Computed values

MgAl2Si2O8 [P-1] was studied in r2SCAN+rVV10, where its volume equals 11.8 Å³ per atom.

Within DFT-r2SCAN, rhombohedral In3Te2 [R-3m, No. 166] is found to have a volume of 30.9 Å³ per atom.

TiCrSi4 [P2] was studied in DFT-r2SCAN, where its volume equals 12.8 Å³ per atom.

Within DFT-r2SCAN, orthorhombic Ta3AlC [Cmcm, No. 63] is found to have a volume of 14.8 Å³ per atom.

Within r2SCANh, monoclinic HfO2 [P21/c] is found to have a volume of 11.5 Å³ per atom. Experiment gives it a volume of 11.53 Å³/atom (diffraction).

orthorhombic Li5CuAl2 [Pbam, No. 55] was studied in DFT-r2SCAN, where its volume equals 15.6 Å³ per atom.

Within DFT-r2SCAN, cubic TlUO3 [Pm-3m, No. 221] is found to have a volume of 16.2 Å³ per atom.

tetragonal CaGe3 [I4/mmm, No. 139] was studied in DFT-r2SCAN, where its volume equals 20.8 Å³ per atom.

Within DFT-r2SCAN, Ba4CaMg3 [Pmmm] is found to have a volume of 44.7 Å³ per atom.

tetragonal Dy2Ni2Sn [P4/mbm, No. 127] was studied in DFT-r2SCAN, where its volume equals 19.5 Å³ per atom.

orthorhombic BaCuSn2 [Cmcm, No. 63] was studied in DFT-r2SCAN, where its volume equals 27.4 Å³ per atom.

LiCa4In3 [Im-3m] was studied in DFT-r2SCAN, where its volume equals 28.4 Å³ per atom.

trigonal KNa2 [P-3m1, No. 164] was studied in DFT-r2SCAN, where its volume equals 48.9 Å³ per atom. As measured, KNa2 (P63/mmc) has a volume of 49.76 Å³/atom (diffraction).

Cu4MnTe4 [C2/m] was studied in r2SCAN+U, where its volume equals 22.8 Å³ per atom.

Within DFT-r2SCAN, Ta6Fe7 [R-3m] is found to have a volume of 14.3 Å³ per atom.

Within DFT-r2SCAN, body-centered cubic tantalum (no spin) is found to have a volume of 18.1 Å³ per atom. As measured, Ta (Im-3m) has a volume of 18.01 Å³/atom (diffraction).